Calculated properties

| Crystal | Space group | Case | Method | Remark | Result | measured |
|---|---|---|---|---|---|---|
| PbPtSe₄ | - | atomically thin sheet, on the lattice of SnPtSe4 | r²SCAN | - | electron affinity (EA) 5.39 eV | - |
| VAl | P-6m2, no. 187 | - | PBEsol | - | average volume per atom 14.1 A^3/atom | - |
| HfTi₄S₃Se₇ | P3m1, no. 156 | +2.4% biaxial strain in the (0001) plane | PBEsol | - | theoretical energy band gap 0.00 eV | - |
| Ba₂SrTi₃O₉ | Cmmm, no. 65 | +2% biaxial strain in the (001) plane, other dimensions held | PBEsol | - | electron band mass 0.59 m_e | - |
| ordered Mg₀.₅Zn₀.₅O | R3m, no. 160 | - | PBE | - | bulk modulus B_0 118 GPa | - |
| Co4GeSi3 | R3 | +2% biaxial strain in the (0001) plane | PET-OMAD-S (machine-learned potential) | - | average volume per atom 11.1 A^3/atom | - |
| Co₃RuGeSi₃ | R3, no. 146 | - | PBE | - | ρ 7.559 g/cc; average distance from each atom to its closest neighbor 2.346 angstrom; lattice parameter a 6.422 angstrom; c-axis lattice parameter 8.023 angstrom; mean bond length between the Ru site and its 13 nearest neighbours 2.636 angstrom | - |
| Cd₂Sc₂InGaO₈ | C2/m, no. 12 | -1% biaxial strain in the (010) plane | WC | doubtful | harmonic average of the effective mass of holes over crystal directions 1.486 m_e | - |
| RePdAgIn | F-43m | on the lattice of MnPdAgIn | MACE-MPA-0 (machine-learned potential) | - | lowest q = 0 optical phonon frequency ν_opt (minus sign if imaginary) 75.59 cm⁻¹ | - |
| B12PbSn | P4/mmm | - | PW91 | doubtful | harmonic average of the effective mass of holes over crystal directions 0.411 m_e | - |
| rock-salt ZrN | Fm-3m, no. 225 | - | optB88-vdW | - | average volume per atom 12.3 A^3/atom | volume 11.99 Å³/atom (diffraction) |
| calcite-type ZnCO₃ | - | - | PBEsol | - | low-frequency dielectric constant 10.0 | static permittivity 9.58 (powder, coaxial line at 900 MHz) |
| ordered HgS₀.₅Se₀.₅ | Cm, no. 8 | - | PET-OMAD-S (machine-learned potential) | - | Voigt–Reuss–Hill shear modulus 13.41 GPa; Hill-averaged Young's modulus 37.09 GPa | - |
| CuBiS₂ | P3m1, no. 156 | at 4 GPa | PBE | - | density of states within about 0.2 eV of the Fermi energy 0.574 states/eV per atom; avg. Fermi velocity v_F 4.173 10⁵ m/s | - |
| CaV₄O₈ | R-3m, no. 166 | - | PBEsol | - | ρ 3.967 g/cc; average distance from each atom to its closest neighbor 1.979 angstrom; lattice parameter a 5.639 angstrom; c-axis lattice parameter 16.96 angstrom; mean bond length between the V site and its 6 nearest neighbours 1.956 angstrom | - |
| InS | P6₃/mmc, no. 194 | - | HSE06 | - | theoretical lowest direct bandgap 1.498 eV | InS (orthorhombic, Pnnm): smallest direct gap 2.58 eV (single crystal, 10 K, optical absorption) |
| TaNbCN | Pmm2, no. 25 | +2% uniaxial strain along [010] | PBE | - | average volume per atom 11.4 A^3/atom | - |
| TiAsCl | P3m1 | +3% biaxial strain in the (0001) plane | HSE06 | - | theoretical energy band gap 1.58 eV | - |
| Hf₂Pt₃Se₁₀ | P-3m1, no. 164 | - | r²SCAN | - | density of states within about 0.4 eV of the Fermi energy 0.130 states/eV per atom | - |
| BaAl₂ZrO₆ | I-42m, no. 121 | - | rigid-ion Morse (force field) | - | average volume per atom 10.8 A^3/atom | - |
| Sr₂TiZrO₆ | P4/mmm, no. 123 | - | PBEsol | - | average volume per atom 12.9 A^3/atom | - |
| HfTi₂Si₃ | Cmmm, no. 65 | - | PET-OMat-S (machine-learned potential) | without LO-TO splitting | maximum zone-center phonon frequency (no LO-TO splitting) 362 cm⁻¹ | - |
| orthorhombic PbCl₂ | - | - | PBEsol | - | average volume per atom 25.4 A^3/atom | volume 25.91 Å³/atom (diffraction) |
| Li₂TaNbO₆ | R3, no. 146 | - | MACE-MPA-0 (machine-learned potential) | - | average volume per atom 11.7 A^3/atom | - |
| WMoPt3Al7 | P312 | - | PBE | - | average volume per atom 15.3 A^3/atom | - |
| CuNi₃Sn₂Bi | Cm, no. 8 | +2% uniaxial strain along [001], other dimensions held | PET-OMat-S (machine-learned potential) | - | elastic strain energy 2.841 meV atom⁻¹; uniaxial stress (tension positive) 2.490 GPa | - |
| Zn3Ag5 | Pm | - | PBEsol | - | density of states within about 0.2 eV of the Fermi energy 0.275 states/eV per atom | - |
| ε-InSe | - | +2% biaxial strain in the (0001) plane | PET-OMAD-S+D3(BJ) (machine-learned potential) | - | lowest q = 0 optical phonon frequency ν_opt (minus sign if imaginary) 24.06 cm⁻¹ | - |
| AuAgAl | R3m, no. 160 | - | PBEsol | doubtful | avg. Fermi velocity v_F 9.567 10⁵ m/s | - |
| MoSSe | P-3m1, no. 164 | - | GFN1-xTB (tight binding) | doubtful: it relaxed to a cell whose proportions differ from the given one's by over 8% | Voigt–Reuss–Hill shear modulus 22.35 GPa; Hill-averaged Young's modulus 57.95 GPa; C11 135.7 GPa; C12 35.85 GPa; C13 10.24 GPa | - |
| AlBN₂ | Pmmn, no. 59 | - | rev-vdW-DF2 | - | average volume per atom 9.5 A^3/atom | - |
| W3Ru3AlSi2 | P-62m | at 4 GPa | LAK | - | electronic density of states at the Fermi level N(E_F) 0.669 states/eV per atom | - |